{"compound": "CuAu-ordered In0.5Ga0.5Sb", "method": "PBEsol+D3", "V/N [A^3/atom]": 31.5}
{"compound": "W5Mo2", "space_group": "C2/m", "system": "-2.4% biaxial strain in the (010) plane", "method": "EAM (force field)", "V/N [A^3/atom]": 15.4}
{"compound": "L10 TiGa", "method": "r²SCAN", "D(E) averaged from about 0.2 eV below to about 0.2 eV above EF [states/eV per atom]": 0.623, "average vF [10⁵ m/s]": 4.674, "VRH shear modulus G [GPa]": 79.04, "modulus of elasticity (Hill average) [GPa]": 196.6, "elastic stiffness c11 [GPa]": 215.1, "elastic stiffness c12 [GPa]": 71.89}
{"compound": "PbCd2SSe2", "space_group": "P-3m1", "system": "(0001) biaxial strain, ε∥ = +3.6%, ε⊥ = 0", "method": "PBE0@PBE", "computed lowest direct band-gap energy E_dir [eV]": 1.822}
{"compound": "cubic ZnIn2S4", "experiment": "ZnIn2S4 (hexagonal, P63mc): band gap = 2.4 eV (powder, UV-vis diffuse reflectance)", "method": "GGA-PBE", "computed lowest direct band-gap energy E_dir [eV]": 1.102}
{"compound": "SrBi3", "space_group": "Pm-3m", "system": "on the lattice of CaBi3", "method": "GGA-PBEsol", "bulk modulus B0 [GPa]": 58}
{"compound": "CsAuSe", "space_group": "Cmcm", "system": "+1.5% biaxial strain in the (001) plane", "experiment": "unstrained CsAuSe (Cmcm): volume = 35.34 Å³/atom (diffraction)", "method": "r²SCAN", "V/N [A^3/atom]": 37.6}
{"compound": "ordered Cd0.125Zn0.875S0.75Te0.25", "space_group": "P3m1", "system": "biaxial ε∥ = +1%, (11-20) plane", "method": "GGA-PBEsol", "lattice parameter a [Å]": 3.975, "length of lattice vector c [Å]": 26.23, "theoretical density [g/cm3]": 4.750, "average nearest-neighbour interatomic distance [Å]": 2.376, "smallest first-neighbour distance of zinc [Å]": 2.312, "maximum first-shell bond length around zinc [Å]": 2.637}
{"compound": "IrNiGeSi", "space_group": "Pmc21", "system": "under uniaxial strain of +1.2% in the [001] direction", "method": "r²SCAN", "D(E) averaged from about 0.2 eV below to about 0.2 eV above EF [states/eV per atom]": 0.321, "uniaxial tensile stress (negative in compression) [GPa]": 2.554}
{"compound": "Ba3VRh2O9", "space_group": "P63/mmc", "method": "PBE+U", "formation energy [eV per atom]": -2.38}
{"compound": "Na2Ti2Sb2O", "space_group": "I4/mmm", "system": "biaxial ε∥ = +1.2%, (110) plane", "experiment": "unstrained Na2Ti2Sb2O (I4/mmm): a = 4.153, c = 16.56 Å (diffraction)", "method": "GGA-PBE", "lattice parameter a [Å]": 4.154, "length of lattice vector c [Å]": 17.06, "theoretical density [g/cm3]": 4.528, "average nearest-neighbour interatomic distance [Å]": 2.608, "smallest first-neighbour distance of antimony [Å]": 2.910, "maximum first-shell bond length around antimony [Å]": 3.601}
{"compound": "ordered In0.25Al0.75N", "space_group": "P3m1", "method": "GGA-PBEsol", "lowest optical-branch frequency at the BZ center (negative for an imaginary mode) [1/cm]": 93.97}
{"compound": "AlB2N3", "space_group": "Cm", "system": "4 GPa", "method": "optB86b-vdW", "effective mass of electrons [mₑ]": 0.84}
{"compound": "ordered Ga0.375Al0.625As", "space_group": "P3m1", "system": "biaxial ε∥ = +1.2%, (11-20) plane", "method": "PBE0@PBE", "computed energy gap [eV]": 2.21}
{"compound": "KTaO3", "space_group": "Cmcm", "method": "GGA-PBEsol", "total-energy difference E − E_Pnma [meV per atom]": -3.83}
{"compound": "smithsonite (ZnCO3)", "space_group": "R-3c", "system": "biaxial ε∥ = +1.5%, (0001) plane", "experiment": "unstrained ZnCO3 (smithsonite, R-3c): static permittivity = 9.5", "method": "GGA-PBEsol", "low-frequency dielectric constant": 10.6}